Simulation summary

Experimentally, NO2 (Im-3) at ambient pressure has a highest zone-centre phonon of 1724 cm⁻¹ (Raman). We ran r2SCAN+D3(BJ) on NO2 in P-1 (at 4 GPa) (remark: without LO-TO splitting) and found that its highest zone-center phonon is 1776 cm⁻¹.
When HfNb2V3N6 in No. 149 is calculated with PBEsol, the magnetic moment is 0.0 μB per atom.
We ran mBEEF on MgYIr4 in No. 216 and found that its volume is 17 Å³ per atom.
We ran LDA on AuSbO4 in C2/c and found that its shear modulus (Hill average) is 23.90 GPa, its Young's modulus (Hill average) is 60.21 GPa, its Poisson's ratio (Hill average) is 0.260, its longitudinal speed of sound in a polycrystal is 3.320 km/s and its transverse speed of sound in a polycrystal is 1.892 km/s.
We ran HSE06 on PbZn4SeTe4 in No. 160 (on the lattice of CdZn4SeTe4) and found that its calculated band gap is 1.3 eV.
When BaMgAu2 in No. 166 is calculated with r2SCAN, the phonon-limited resistivity at 300 K is 17 μΩ cm.
When TiPdPb in F-43m is calculated with PBEsol, the elastic constant C44 is 47.91 GPa, the Poisson's ratio (Hill average) is 0.346, the longitudinal speed of sound in a polycrystal is 4.212 km/s, the transverse speed of sound in a polycrystal is 2.043 km/s and the elastic Debye temperature is 251.3 K.
When La2TeSeS in No. 10 is calculated with r2SCAN+D3(BJ) (remark: doubtful), the hole mass (harmonic mean over directions) is 1.054 m_e.